Simulation summary

[r2SCAN meta-GGA] Sn2LaNaO6 (#225): V/N = 13 Å³ per atom
[PBE0] TiCuKN2 (#115), +0.5% biaxial strain in the (001) plane: theoretical band gap = 2.7 eV
[rev-vdW-DF2] Ge2SbGaTe5 (P3m1), +1% biaxial strain in the (0001) plane (remark: doubtful): mean density of states in a window of roughly ±0.2 eV centred on EF = 0.279 states/eV per atom
[DFT (PBE)] BiSb3S6, freestanding sheet, +2% uniaxial strain in its plane, at right angles to a shortest lattice vector, other dimensions held (remark: doubtful): valence band maximum below the vacuum level = 5.4 eV
[SevenNet-0 (machine-learned potential)] ordered Ta0.5Nb0.5Co2 (#187), -2.4% biaxial strain in the (0001) plane: energy difference ΔE with respect to the unstrained lattice = 14.51 meV/atom, average in-plane stress (σxx + σyy)/2 (tensile > 0) = -7.789 GPa
[DFT-LDA] ordered InP0.6As0.4 (#119) (remark: doubtful: it includes the strain energy of another functional's geometry): formation energy per atom = -0.2 eV/atom
[r2SCAN+rVV10] Re2O4Cl5 (#1), +1.5% biaxial strain in the (001) plane (remark: doubtful): conduction-band effective mass = 4.36 m₀
[Tersoff (force field)] ordered Si0.5Ge0.5 (#187), +0.8% biaxial strain in the (0001) plane: V/N = 22 Å³ per atom
[LAK] Cu (Fm-3m), at 6 GPa: theoretical band gap = 0.0 eV [experimental value: Cu (Fm-3m) at ambient pressure: band gap = 0 eV (a metal, no gap)]
[HSE06 hybrid DFT] lead metastannate (#38), +2.25% biaxial strain in the (010) plane: theoretical direct gap Eg,dir = 2.898 eV [experimental value: unstrained PbSnO3 (Fd-3m): band gap = 2.8 eV (powder, UV-vis diffuse reflectance)]
[r2SCAN meta-GGA] Sn2NiFe (#191), at 12 GPa: magnetization M = 0.5 Bohr magnetons per atom
[DFT (PBE)] Cr2Ti2MoN5 (#160), on the lattice of ZrTi2Cr2N5: mean density of states in a window of roughly ±0.2 eV centred on EF = 0.391 states/eV per atom, spin polarisation of the electronic states near the Fermi level = -26.84 %, largest local magnetic moment (spin contribution) = 2.488 Bohr magnetons